crystal, space group, system, experiment, functional, remark, result
Nb2FeCoNi2GaAl, "Pmm2, orthorhombic", -, -, PBEsol+DMFT, -, largest long-lived d-shell local moment in the paramagnetic state 0.929 μ_B; largest instantaneous d-shell magnetic moment 1.893 μ_B; mass enhancement factor 1.795
Cs2PbTe2, "Ibam, orthorhombic", -, -, PBEsol, doubtful, electron effective mass 1.24 m_e
Ba2SrRuS6, I4/m, at 4.5 GPa, -, r2SCAN, -, max. atomic spin moment ms 0.000 μ_B
WC, "I41/amd, tetragonal", -, "WC (P-6m2): volume = 10.38 Å³/atom (300 K, diffraction)", PBEsol, -, atomic volume 11.1 Å3/atom